Computed values

formula  space group  case  theory  remark  result  experiment
WO3  Pbcn  -  HSE06 hybrid DFT  -  calculated band gap 2.79 eV  WO3 (P21/c): band gap 2.7 eV (indirect)
Sr₃V₂O₈  No. 5  (001)-plane biaxial strain: +1.6%, cell clamped out of plane  DFT (PBEsol)  doubtful  mean electron effective mass 2.04 m_e  -
Ru5Co3PtNi  P4mm  -  MACE-MPA-0 (machine-learned potential)  -  elastic constant C44 171.3 GPa; Poisson's ratio (Hill average) 0.290; longitudinal speed of sound in a polycrystal 6.060 km/s; transverse speed of sound in a polycrystal 3.296 km/s; elastic Debye temperature 466.6 K  -
C₆H₁₀S₆  No. 5  at 6 GPa  GW (G₀W₀@HSE06)  -  calculated band gap 3.39 eV  -
GaAlSe₂  No. 187  -  PET-OMAD-S+D3(BJ) (machine-learned potential)  -  elastic constant C44 14.27 GPa; Poisson's ratio (Hill average) 0.253  -
C10H22Cl4Se2Sn  C2/c  at 2 GPa  HSE06+D3  -  mean electron effective mass 3.27 m_e  -
SiTe₂  No. 205  +1.6% [111] uniaxial strain, lateral dimensions fixed  DFT (PBEsol)  -  density of states within about 0.4 eV of the Fermi level 0.574 states/eV per atom  -
Hg₂Be₄Se₃Te₃  No. 156  -  HSE06 hybrid DFT  -  formation energy -0.44 eV/atom  -
CoIrHf3Si4  Cm  -  HSE06 hybrid DFT  -  calculated band gap 0.00 eV  -
huntite-type YAl₃B₄O₁₂  -  at 8 GPa  DFT (PBEsol)  -  calculated smallest direct gap 5.562 eV  YAl3B4O12 (R32) at ambient pressure: optical gap 7.29 eV (vacuum-ultraviolet transmission cutoff)
MgAgAs-type TiPtGe  -  applied [001]–[110] shear of +1.2%  HSE06 hybrid DFT  -  calculated band gap 1.60 eV  -
Cd₂PtSn  No. 36  -  r2SCAN meta-GGA  -  density of states within about 0.2 eV of the Fermi level 0.340 states/eV per atom  -
LiCu₈  No. 139  -  MS-B86bl  doubtful: it includes the strain energy of another functional's geometry  formation energy -0.01 eV/atom  -
Rb2AgAuH6  I4/mmm  -  HSE06 hybrid DFT  -  calculated smallest direct gap 2.509 eV  -
Mo₃Rh  No. 223  -  GW (G₀W₀@PBEsol)  -  density of states within about 0.2 eV of the Fermi level 1.127 states/eV per atom  -
AcCuF₆  No. 166  -  HSE06 hybrid DFT  not the ground state  calculated band gap 3.50 eV  -
Pb2ZnWO6  Fm-3m  -  r2SCAN meta-GGA  doubtful  hole mass (harmonic mean over directions) 0.542 m_e  -
W₂S₂SeTe  -  sheet  HSE06 hybrid DFT  doubtful: it includes the strain energy of another functional's geometry  formation energy -0.60 eV/atom  -
ZrNi2Si2  I4/mmm  +1% biaxial strain in the (001) plane  CHGNet 0.3.0 (machine-learned potential)  -  energy relative to the unstrained cell 1.410 meV/atom; mean in-plane stress, positive in tension 1.633 GPa  -
Ga₂Al₂NP₃  No. 156  -  DFT (PBEsol)  -  bulk modulus 98 GPa  -
RbGeBi  P63mc  -  N12  -  formation energy -0.08 eV/atom  -
Ni₄Cu₅  No. 139  -  DFT (PBEsol)  -  volume 10.8 Å³/atom  -
Zr₂NiGeSi  No. 12  -  DFT (PBEsol)  -  elastic Debye temperature 438.1 K  -
W₂Mo  No. 63  biaxial ε∥ = +0.8%, (001) plane  HSE06 hybrid DFT  -  density of states within about 0.2 eV of the Fermi level 0.365 states/eV per atom  -